DFT results

monoclinic Nb2O2F3 in C2/c; r2SCAN (remark: without LO-TO splitting); ω_max(Γ) 749 cm-1; vs observed: highest zone-centre phonon 786 cm⁻¹ (single crystal, 90 K, Raman scattering)
hexagonal TlCoCl3 in P63/mmc; r2SCAN+U (remark: without LO-TO splitting); ω_max(Γ) 283 cm-1
orthorhombic BaLaMnSe3 in Cmcm; r2SCAN+rVV10 (remark: has imaginary modes; without LO-TO splitting); ω_max(Γ) 220 cm-1
orthorhombic Sr2IrO5 in Pnma; r2SCAN (remark: has imaginary modes; without LO-TO splitting); ω_max(Γ) 769 cm-1
trigonal K3HoV2O8 in P-3m1; r2SCAN (remark: without LO-TO splitting); ω_max(Γ) 966 cm-1
CdGeO3 perovskite in Pnma; r2SCAN (remark: without LO-TO splitting); ω_max(Γ) 747 cm-1
monoclinic CaCrF5 in C2/c; r2SCAN+U (remark: without LO-TO splitting); ω_max(Γ) 623 cm-1
Ag6TeS2 in C2/m; r2SCAN+rVV10 (remark: has imaginary modes; without LO-TO splitting); ω_max(Γ) 289 cm-1
Li2PO2N in Cmc21; r2SCAN (remark: without LO-TO splitting); ω_max(Γ) 1107 cm-1
monoclinic LiErP4O12 in C2/c; r2SCAN (remark: without LO-TO splitting); ω_max(Γ) 1327 cm-1
monoclinic SrCaLaBiO6 in Pc; r2SCAN (remark: without LO-TO splitting); ω_max(Γ) 610 cm-1
tetragonal MoO(PO4) in P4/n; r2SCAN+U+rVV10 (remark: without LO-TO splitting); ω_max(Γ) 1142 cm-1
orthorhombic Cs2ZnH4 in Pnma; r2SCAN (remark: without LO-TO splitting); ω_max(Γ) 1530 cm-1
cubic Fe2NiSi in F-43m; r2SCAN (remark: without LO-TO splitting); ω_max(Γ) 326 cm-1
alpha-BaZn2As2 in Pnma; r2SCAN (remark: without LO-TO splitting); ω_max(Γ) 225 cm-1
monoclinic RbB3N2H12 in P21/c; r2SCAN (remark: without LO-TO splitting); ω_max(Γ) 3469 cm-1
orthorhombic CaPdF5 in Immm; r2SCAN (remark: has imaginary modes; without LO-TO splitting); ω_max(Γ) 586 cm-1
triclinic AgCo(SO4)2 in P-1; r2SCAN+U (remark: has imaginary modes; without LO-TO splitting); ω_max(Γ) 1226 cm-1
CoP in Pnma; r2SCAN (remark: without LO-TO splitting); ω_max(Γ) 446 cm-1
monoclinic KCeSiS4 in P21; r2SCAN+rVV10 (remark: without LO-TO splitting); ω_max(Γ) 560 cm-1
Ag2PSe4 in Cmcm; r2SCAN (remark: without LO-TO splitting); ω_max(Γ) 455 cm-1
orthorhombic Ag3(AsF6)F2 in C222; r2SCAN+rVV10 (remark: has imaginary modes; without LO-TO splitting); ω_max(Γ) 711 cm-1
tetragonal Ba2Sr2Sb2S in I4/mmm; r2SCAN+rVV10 (remark: has imaginary modes; without LO-TO splitting); ω_max(Γ) 338 cm-1
tetragonal ZnNi(CN)4 in P42/mcm; r2SCAN (remark: without LO-TO splitting); ω_max(Γ) 2274 cm-1; vs observed: highest zone-centre phonon 2214 cm⁻¹ (powder, Raman spectroscopy)